Calculated properties

r²SCAN+SOC run on Ti2N2S [I4/mmm] finished: calculated smallest direct gap = 0.525 eV
HSEsol run on Zn₃Hg₂S₅ [R3m] finished: calculated smallest direct gap = 1.544 eV
optB88-vdW run on magnesium germanium nitride (MgGeN₂) [R3m], +1% equibiaxial strain in (10-10) finished: calculated smallest direct gap = 0.174 eV [experimental value: MgGeN2 (Pna21): band gap = 4.28 eV (film, optical transmittance)]
HISS run on Al₃In₂P₅ [Imm2] finished: calculated smallest direct gap = 2.631 eV
DFT-HSE06 run on cubic double perovskite strontium aluminum tantalate, +3% equibiaxial strain in (110) finished: calculated smallest direct gap = 4.916 eV
SCAN+rVV10 run on Ca3Sb2S4Te2 [R-3m], +1.5% biaxial strain in the (0001) plane, other dimensions held finished: calculated smallest direct gap = 1.091 eV
LDA (VWN) run on RbLiSe [P4/nmm] finished: calculated smallest direct gap = 2.271 eV
DFT-PBEsol run on BiNiLa [F-43m], shear strain of +2.4% between the [001] and [110] directions finished: calculated smallest direct gap = 0.717 eV
r²SCAN+rVV10 run on GaBP₂ [P-4m2], at a pressure of 8 GPa finished: calculated smallest direct gap = 0.820 eV
DFT-r2SCAN run on InSbO3 [R3m] finished: calculated smallest direct gap = 4.114 eV
r²SCAN0+SOC run on Ti2Ru3P2 [R3m] finished: calculated smallest direct gap = 2.271 eV
SCAN0 run on AuLiCuPSe4 [I-4], +0.5% uniaxial strain along [001] finished: calculated smallest direct gap = 2.403 eV, energy relative to the unstrained cell = 0.018 meV/atom, uniaxial stress, positive in tension = 0.191 GPa
DFT-PBEsol run on Al₂AsSb [P-4m2], +2.4% equibiaxial strain in (001), other strain components zero finished: calculated smallest direct gap = 0.579 eV
GW (G0W0@HSE06) run on tetradymite (Bi₂Te₂S), shear strain of +3.38% between the [1-100] and [0001] directions finished: calculated smallest direct gap = 0.815 eV [experimental value: unstrained Bi2Te2S (R-3m): band gap = 0.22 eV (polycrystal, from the Seebeck coefficient against temperature)]
PBE0-1/3 run on InAg₂BSe₄ [I-4] finished: calculated smallest direct gap = 2.878 eV
evGW@r²SCAN run on HfZnO₃ [R-3] finished: calculated smallest direct gap = 6.680 eV
DFT-r2SCAN run on GeSiN₂O [Cm] finished: calculated smallest direct gap = 4.507 eV
N12 run on Ca₅SrO₆ [C2/m], -1.5% equibiaxial strain in (001), other strain components zero finished: calculated smallest direct gap = 3.802 eV
DFT-HSE06 run on sodium tribromide (NaBr₃) [P-1] finished: calculated smallest direct gap = 3.033 eV
PBEsol0 run on ZnHg₂Cd₂S₅ [I-4m2], -1.5% equibiaxial strain in (001) finished: calculated smallest direct gap = 2.068 eV, energy relative to the unstrained cell = 1.947 meV/atom, mean in-plane stress, positive in tension = -0.894 GPa
DD-r²SCANH run on K₂NaBr₃ [I4/mmm] finished: calculated smallest direct gap = 7.374 eV
DFT (LDA) run on CaK₂Cl₄ [C2/m], +1% equibiaxial strain in (010) finished: calculated smallest direct gap = 4.973 eV
r²SCANh run on Ca₆Se₃O₂ [C2/m], -1% equibiaxial strain in (001) finished: calculated smallest direct gap = 1.044 eV, energy relative to the unstrained cell = 1.781 meV/atom, mean in-plane stress, positive in tension = -1.278 GPa
DFT-HSE06 run on Sn₆Si₃Ge [R3m], at a pressure of 1.5 GPa finished: calculated smallest direct gap = 0.235 eV